Simulation summary

Cl substituting for S (next to 3 Re) in MoRe3S4Te4 (R3m) (1 in 8) was studied in DFT (PBEsol), where its substitution energy equals 1.4 eV.

A neutral Ga vacancy in trigonal GaAs (P3m1) (36-atom cell) was studied in DFT (PBE) (remark: doubtful), where its net spin moment of the cell equals 0.249 μB and its largest spin moment on one atom equals 0.033 μB.

S at the Se position (site 5 of 5) in monoclinic ordered Cd0.2Zn0.8Se (Cm) (1 in 15) was studied in HSE06 hybrid DFT, where its theoretical widest gap near the Fermi level equals 2.143 eV and its theoretical gap between filled and empty levels equals 2.143 eV. In the lab, Cd0.2Zn0.8Se (alloy, zincblende, F-43m) shows a band gap of 2.37 eV (film, 300 K, spectroscopic ellipsometry).

Within rev-vdW-DF2, a neutral Mo-on-Te antisite (site 5 of 7) in Mo4SeTe7 (P3m1) (36-atom cell) (remark: doubtful: the moment doesn't fit the electron count, so bands are partly filled on this k-mesh) is found to have a net spin moment of the cell of 0.620 μB and a largest spin moment on one atom of 0.250 μB.

Within r²SCAN+rVV10, a neutral Si vacancy (site 2 of 5) in monoclinic ordered Si0.5Sn0.5 (Cm) (30-atom cell) is found to have a density of states within about 0.4 eV of the Fermi level of 0.199 states/eV per atom.

A (11-20) thin film of AlN (about 11 Å thick, with In for the outermost Al) was studied in DFT (PBEsol), where its electron affinity equals 3.9 eV.

Within PW91, zinc-blende Si0.5Ge0.5 (110) (4.0 Å film, hydrogen-capped) is found to have a theoretical smallest direct gap of 2.265 eV.

Within DFT (PBE), a neutral Sb vacancy in GeSb2Te4 (R-3m) (28-atom cell, from the pure elements) is found to have a formation energy of 0.6 eV.

Within DFT (PBEsol), Fe at the Co position in tetragonal Co2ZrSi2 (I4/mmm) (10% Fe) is found to have a lattice constant a of 3.716 Å, a lattice constant c of 9.545 Å, a mean distance from the doped site to its 4 nearest neighbours of 2.214 Å and a change in volume per atom of 0.219 %.

Within TPSS, a (100) thin film of ZrO2 (about 10 Å thick) is found to have an electron affinity of 3.5 eV.

A neutral Ta vacancy (site 1 of 2) in ZrTa2C3 (Pmmn) (24-atom cell) was studied in r2SCAN meta-GGA, where its density of states within about 0.4 eV of the Fermi level equals 0.234 states/eV per atom.

Within PET-MAD-S 1.6 (machine-learned potential), monoclinic Bi2Sb2Se3Te3 (Cm) (remark: without LO-TO splitting) is found to have a highest zone-center phonon of 186 cm⁻¹.